Calculated properties

* trigonal W2Mo2S3Se5 (P3m1, #156), 4 GPa: HSE06@PBE calculated smallest direct gap 1.993 eV
* cubic ordered MgS0.5Se0.5 (F-43m, #216): PBE volume 24.9 Å³ per atom
* trigonal MgCd2PAs (P3m1, #156), +2.4% [11-20] uniaxial strain: PBE energy relative to the unstrained cell 1.367 meV/atom, uniaxial stress, positive in tension 0.847 GPa
* ZrSnC2 (P-4m2): r2SCAN calculated smallest direct gap 1.048 eV
* trigonal ordered In0.5Ga0.5Sb (P3m1, #156), under +3% shear between [11-20] and [1-100]: LDA lowest optical phonon at the zone centre (negative if imaginary) 30.76 cm⁻¹
* Sr2GaSbO6 (I4/m): PBEsol density 6.282 g/cm³, mean distance to the nearest neighbour 2.100 Å, lattice constant a 5.527 Å, lattice constant c 8.008 Å, shortest distance from Ga to another atom 1.974 Å; vs measured: density = 6.22 g/cm³ (tetragonal), a = 5.54, c = 7.9 Å (B-site ordered tetragonal double perovskite, 300 K, laboratory powder XRD)
* monoclinic ordered AlAs0.25Sb0.75 (Cm, #8), +1.5% biaxial strain parallel to (010): PET-OMat-S (machine-learned potential) volume 29.0 Å³ per atom
* hexagonal Pt2Mg3 (P63/mmc, #194): PET-OMAD-S (machine-learned potential) bulk modulus 77 GPa
* Ga2B2N3P (Pmm2): PBE+D3(BJ) volume 11.0 Å³ per atom
* trigonal WMoCSi (P3m1, #156): MACE-MPA-0 (machine-learned potential) volume 12.5 Å³ per atom
* Bi3Sb5 (Cm), Cm order with 58% unlike pairs: PBE+D3(BJ) energy relative to the R3m order 7.850 meV/atom
* fct CoPt: MACE-MPA-0 (machine-learned potential) energy relative to the CsCl type structure -169.4 meV/atom